Calculated properties

BiSbTe3 (P2/m, monoclinic), two-dimensional crystal, 2 layers | HSE06 | calculated lowest direct band-gap energy E_dir: 0.748 eV
MoPBr (P63mc, hexagonal), two-dimensional crystal, 1 layer | PBE+D3(BJ) | calculated lowest direct band-gap energy E_dir: 0.299 eV
ScN, (001) film, about 11 Å thick | HSE06 | calculated lowest direct band-gap energy E_dir: 1.024 eV
GaNbO4(001) slab (C2/m, monoclinic), 12.6 Å film | HSE06@PBE | calculated lowest direct band-gap energy E_dir: 5.592 eV
BN (Fmm2, orthorhombic), two-dimensional crystal, 2 layers | HSE06@PBE | calculated lowest direct band-gap energy E_dir: 5.758 eV; vs experiment: BN (hexagonal (h-BN), P63/mmc): smallest direct gap 6.4 eV (film, 300 K, photocurrent spectroscopy)
ordered In0.5Ga0.5P (P3m1, trigonal) | HSE06@PBE | calculated lowest direct band-gap energy E_dir: 1.440 eV; vs experiment: In0.5Ga0.5P (alloy, F-43m): band gap 1.85 eV (direct)
MoSeTe (P-3m1, trigonal), two-dimensional crystal, 2 layers | HSE06@PBE | calculated lowest direct band-gap energy E_dir: 1.806 eV
6H-ZnS (P63mc), (10-10) surface, 11.1 Å film | PBE | calculated lowest direct band-gap energy E_dir: 0.946 eV; vs experiment: bulk ZnS (6H, P63mc): band gap 3.84 eV